DFT results

crystal & symmetry & case & expt. & method & result \\
\hline
Ru-Rh compound Ru$_{2}$Rh & #15 & -2.4% uniaxial strain along [001] & - & PET-OMat-S (machine-learned potential) & energy relative to the unstrained cell 9.755 meV/atom; uniaxial stress, positive in tension -9.758 GPa \\
indium gallium aluminum arsenide InGa$_{3}$AlAs$_{5}$ & #160 & - & - & PET-OMat-S (machine-learned potential) & elastic Debye temperature 300.8 K \\
NbCo2Ge & Fm-3m & at 8 GPa & - & PBEsol & lattice constant a 5.810 Å; density 9.599 g/cm³; mean distance to the nearest neighbour 2.516 Å; mean distance from the Nb site to its 8 nearest neighbours 2.516 Å \\
Fe-Ni compound Fe$_{4}$Ni & #139 & - & - & PET-OMat-S (machine-learned potential) & elastic constant C44 96.76 GPa; Poisson's ratio (Hill average) 0.329 \\
Al$_{2}$GaP$_{2}$As & #156 & -1.5% biaxial strain in the (10-10) plane & - & GFN1-xTB (tight binding) & volume 21.5 Å³/atom \\
Mn-Al compound Mn$_{3}$Al & #139 & - & - & PBEsol & volume 12.0 Å³/atom \\
barium vanadium oxide Ba$_{3}$V$_{2}$O$_{7}$ & #139 & on the lattice of Ba3Zr2O7 & - & HSE06 & magnetic moment 0.17 μB/atom \\
Ag-Al compound AgAl & #166 & - & - & PBEsol & lowest optical phonon at the zone centre (negative if imaginary) 132.4 cm⁻¹ \\
Y4As2Se3 & P-6m2 & on the lattice of Y4As2S3 & - & LDA & calculated band gap 0.00 eV \\
wurtzite CdSe & P63mc & - & volume = 28.05 Å³/atom (diffraction) & PBE & volume 29.8 Å³/atom \\
GaSe & P-6m2 & - & a = 3.755 Å (ε); GaSe (phase not stated): density = 5.03 g/cm³ (298 K) & PBE+D3(BJ) & lattice constant a 3.773 Å; lattice constant c 15.84 Å; density 5.056 g/cm³; mean distance to the nearest neighbour 2.460 Å; shortest distance from Se to its first shell of neighbours 2.476 Å; longest distance from Se to its first shell of neighbours 2.477 Å \\
HfMoCN & Pm & +1.5% biaxial strain in the (001) plane & - & PBEsol & longest distance from Hf to its first shell of neighbours 2.295 Å; strain normal to the (001) plane -1.240 % \\